DFT results

## trigonal ordered In2Sc0.5Al0.5AsN2 (P3m1)
DFT (r2SCAN) results
cell volume per atom: 18.1 Å³/atom

## monoclinic Cd2ZnS2Se (Cm)
HSE06@PBE results
theoretical lowest direct bandgap: 2.055 eV

## tetragonal RuPd2NiGe2 (P-4m2)
PET-OMat-S (machine-learned potential) results
cell volume per atom: 14.7 Å³/atom

## tetragonal HfSiS (P4/nmm)
DFT-PBEsol results
lattice constant a: 3.487 angstrom
calculated density: 8.173 g/cm^3
⟨d_NN⟩: 2.571 angstrom
average distance d_avg from Hf to the 9 nearest atoms: 2.705 angstrom
measured: a = 3.52, c = 8 Å (tetragonal PbFCl type)

## silica, slab model of the (001) surface, about 9 Å thick, with S for the outermost O
DFT (r2SCAN) results
electron affinity (EA): 4.06 eV

## trigonal Pt2Pd (P-3m1), neutral Pt-on-Pd antisite (Pt_Pd), 27-atom cell
DFT-PBE results
remark: doubtful
near-Fermi-level density of states (DOS, window half-width ≈ 0.4 eV): 1.567 states/eV per atom

## trigonal ordered In0.5Ga0.5N (P3m1), (11-20) surface plane, 10.1 Å film
DFT-PBE results
ionization potential (IP): 5.36 eV

## hexagonal SrLa (P-6m2)
DFT-PBEsol results
near-Fermi-level density of states (DOS, window half-width ≈ 0.2 eV): 1.698 states/eV per atom
mean Fermi velocity ⟨v_F⟩: 2.132 10⁵ m/s
G_H: 9.95 GPa
VRH Young's modulus: 25.75 GPa
elastic stiffness c11: 34.62 GPa
elastic stiffness c12: 20.87 GPa